trigonal Be₂MgN₂ (P3̄m1) by HSE06 -> computed smallest direct gap 6.626 eV
SnI2O6F2 (P21), sheet, 2 layers by TM -> computed smallest direct gap 3.623 eV [experiment: bulk SnI2O6F2 (P21): band gap = 4.08 eV]